monoclinic Na2Sn3Br8 (C2/m) | r²SCAN+rVV10 | hole mass (at 18° from a): 1.2 m_e | hole mass (along b): 4.3 m_e | hole mass (at 18° from the normal to the ab plane): 6.3 m_e
tetragonal Tl2CdGeS4 (I-42m) | r²SCAN | r2SCAN gap without the coupling: 1.23 eV
tetragonal Ta2RuPd (P4/mmm) | r²SCAN | electrons per atom (filled shells, Ta 5d): 3.9 | band centre from the Fermi level (filled shells, Ta 5d): -2.71 eV | electrons per atom (filled shells, Ru 4d): 7.2 | band centre from the Fermi level (filled shells, Ru 4d): -3.04 eV | electrons per atom (filled shells, Pd 4d): 9.2 | band centre from the Fermi level (filled shells, Pd 4d): -3.92 eV
orthorhombic ZrAgInGa (Pmmm) | r²SCAN | states at the Fermi level per eV per atom of its element (Zr 4d): 0.78 | states at the Fermi level per eV per atom of its element (Ag 4d): 0.057 | states at the Fermi level per eV per atom of its element (In 5s): 0.019 | states at the Fermi level per eV per atom of its element (In 5p): 0.18 | states at the Fermi level per eV per atom of its element (Ga 4s): 0.016 | states at the Fermi level per eV per atom of its element (Ga 4p): 0.13
tetragonal AgCuHgSnS4 (I-4) | HSE06+SOC | electron mass in the lightest direction: 0.12 m_e | electron mass in the heaviest direction: 0.13 m_e | electron density of states mass: 0.11 m_e | effective density of conduction states at 300 K: 9.6e+17 per cm³ | hole mass: 0.93 m_e | hole mass in the lightest direction: 0.92 m_e
C12H10BrCuN6 (P-1) | r²SCAN+rVV10 | electron density of states mass: 2.7 m_e | effective density of conduction states at 300 K: 1.1e+20 per cm³ | distance to the next conduction band: 0.17 eV | hole density of states mass: 16 m_e | effective density of valence states at 300 K: 1.6e+21 per cm³ | distance to the next valence band: 0.10 eV
LaS (P63/mmc) | HSE | computed band gap: 0.0 eV [lab value: LaS (Fm-3m): band gap 0 eV (a metal, no gap)]
tetragonal V2CrNi9 (P4/mmm) | r²SCAN | resistivity times mean free path along worst axis: 37.7 ×10⁻¹⁶ Ω m² | spin polarisation of current: 29 %
tetragonal Na4Mg3H10 (I4/mmm) | r²SCAN | electrons per atom (filled shells, H 1s): 1.7 | band centre from the valence band top (filled shells, H 1s): -2.07 eV
orthorhombic TaCo2B3 (Pnma) | r²SCAN | field gradient Vzz (Ta): -5.18 ×10²¹ V/m² | field gradient's asymmetry (Ta): 0.65 | quadrupole coupling size (Ta): 397 MHz | highest NQR line (Ta): 81.2 MHz
orthorhombic YNiCu (Pmma) | r²SCAN | nearest neighbours (Ni–Ni): 2.31 Å | nearest neighbours (Ni–Cu): 2.37 Å | nearest neighbours (Y–Ni): 2.92 Å
Ba2RhPt (R3m) | r²SCAN+rVV10 | interband ε2 (0.5 eV): 4.9 | interband ε2 (0.75 eV): 8.3 | interband ε2 (1 eV): 16 | interband ε2 (1.25 eV): 17 | interband ε2 (1.5 eV): 21 | interband ε2 (2 eV): 14